orthorhombic Lu₂NiIrAl₄ in Amm2, no. 38 | vdW-DF | density of electronic states g(E) within roughly 0.2 eV on either side of the Fermi level 0.525 states/eV per atom
tetragonal Sr₂RhCdN in P4/mmm, no. 123, uniaxial strain ε = +1% along [001] | DFT-HSE06 | density of electronic states g(E) within roughly 0.2 eV on either side of the Fermi level 0.258 states/eV per atom
orthorhombic MgRuIn in Amm2, no. 38, -3.6% (001) biaxial strain | LDA+SOC (remark: doubtful: the average over energy may be far from the value at the Fermi level itself, and can even change the other way) | density of electronic states g(E) within roughly 0.2 eV on either side of the Fermi level 0.485 states/eV per atom
orthorhombic BaSrAgCuO₄ in Pmmm, no. 47, shear strain of +3.6% between the [100] and [001] directions | MGGAC | density of electronic states g(E) within roughly 0.2 eV on either side of the Fermi level 0.153 states/eV per atom
BaCaTa2O6 in P4/mmm | mBEEF | density of electronic states g(E) within roughly 0.2 eV on either side of the Fermi level 0.240 states/eV per atom
tetragonal V₅Ru₄Ir in P4/mmm, no. 123 | LAK | density of electronic states g(E) within roughly 0.2 eV on either side of the Fermi level 1.214 states/eV per atom
NpP in Fm-3m | PBEsol+SOC | density of electronic states g(E) within roughly 0.2 eV on either side of the Fermi level 2.656 states/eV per atom | largest local magnetic moment (spin contribution) 2.848 μB | maximum absolute local orbital moment 3.378 μB [experiment: ordered moment 2.2 μB (for Np)]
hcp aluminum | WC | density of electronic states g(E) within roughly 0.2 eV on either side of the Fermi level 0.427 states/eV per atom | mean Fermi velocity ⟨vF⟩ 14.68 10⁵ m/s